HSE gives NaIn2GaF6 (Fm-3m) a calculated VBM–CBM gap of 4.02 eV. DD-r²SCANH with spin-orbit coupling gives Sn2SeI2 (R-3m) a calculated VBM–CBM gap of 1.10 eV. vdW-DF-cx predicts that ZnIn2Se2S2 (C2, No. 5) has a calculated VBM–CBM gap of 1.08 eV. HSE predicts that CaMn5As4 (P-3m1, No. 164) has a calculated VBM–CBM gap of 0.71 eV. HSE predicts that KSnSb (P3m1, No. 156) has a calculated VBM–CBM gap of 0.73 eV. As measured, KSnSb (P63mc) has an optical gap of 0.54 eV (from a Tauc plot for an indirect gap, at an unstated temperature, by diffuse reflectance). GGA-PBEsol predicts that PdGaAl (Pnma, No. 62) has a calculated VBM–CBM gap of 0.00 eV. G0W0 with spin-orbit coupling predicts that In6S7 (P21/m, No. 11) has a calculated VBM–CBM gap of 1.07 eV. As measured, it has a band gap of 0.93 eV (optical band-edge spectroscopy). HSE predicts that Cs2CaBr4 (I4/mmm, No. 139) has a calculated VBM–CBM gap of 5.61 eV. r²SCAN predicts that CaGa2Se2S2 (Cccm, No. 66) has a calculated VBM–CBM gap of 2.51 eV. HSE predicts that PbAl2Te4 (I422, No. 97) has a calculated VBM–CBM gap of 1.45 eV. HSE gives LiSiAsS (P3m1, No. 156) a calculated VBM–CBM gap of 2.22 eV. GW (G₀W₀@PBE) predicts that LaCdAsO (P4/nmm, No. 129) (start: PBE) has a calculated VBM–CBM gap of 1.85 eV. r²SCAN gives wolframite-type ScNbO4 a calculated VBM–CBM gap of 3.99 eV. Measurements on it find an optical gap of 4.8 eV (from a fit with excitons, not a Tauc plot, at room temperature, by diffuse reflectance, on a powder). r²SCAN predicts that Mg2Zn3Ga (P63/mmc, No. 194) has a calculated VBM–CBM gap of 0.00 eV. HSE gives cubic double perovskite Rb2NaBiF6 a calculated VBM–CBM gap of 6.36 eV. r²SCAN+rVV10 gives La2SnS (P63/mmc, No. 194) a calculated VBM–CBM gap of 0.00 eV. HSE predicts that Tl2PdCl4 (P4/mmm, No. 123) has a calculated VBM–CBM gap of 1.86 eV. r²SCAN predicts that 2H-CdI2 (P-3m1) has a calculated VBM–CBM gap of 2.83 eV. As measured, CdI2 (P-3m1) has a band gap of 3.48 eV (an indirect gap, at 77 K, by optical absorption, on a single crystal). r²SCAN+U gives LiLaO2 (P4/mmm, No. 123) a calculated VBM–CBM gap of 1.37 eV. HSE predicts that Li2CdSiO4 (I-42m) has a calculated VBM–CBM gap of 4.36 eV. G0W0 with spin-orbit coupling gives CdGa2Ge2Te2Br2 (R-3m) a calculated VBM–CBM gap of 1.46 eV. HSE predicts that KAlHF3 (P4bm, No. 100) has a calculated VBM–CBM gap of 7.45 eV. HSE predicts that LiSiON (P3m1, No. 156) has a calculated VBM–CBM gap of 6.28 eV. HSE predicts that Na2LiBP2 (P21/c, No. 14) has a calculated VBM–CBM gap of 2.41 eV. r²SCAN+rVV10 predicts that Cu2Ag7AuAlO2 (P3m1, No. 156) has a calculated VBM–CBM gap of 0.00 eV. HSE gives Na2SiO3 (Cc, No. 9) a calculated VBM–CBM gap of 5.77 eV. HSE gives ThCu2As2 (P-3m1, No. 164) a calculated VBM–CBM gap of 0.47 eV. HSE gives Cr4NbN5 (P-6m2, No. 187) a calculated VBM–CBM gap of 0.69 eV. HSE gives Mg2ZnAs2 (P3m1, No. 156) a calculated VBM–CBM gap of 1.08 eV. DD-RSH-CAM with spin-orbit coupling gives vacancy-ordered double perovskite Cs2HfCl6 a calculated VBM–CBM gap of 7.51 eV. In experiments on Cs2HfCl6 (Fm-3m), the optical gap is 5.6 eV (powder, photoluminescence excitation maximum of the intrinsic 375 nm emission). DD-r²SCANH with spin-orbit coupling gives delafossite CuAlO2 (R-3m) a calculated VBM–CBM gap of 3.95 eV. DD-r²SCANH with spin-orbit coupling gives SrBiS2Br (Pnma) a calculated VBM–CBM gap of 2.54 eV.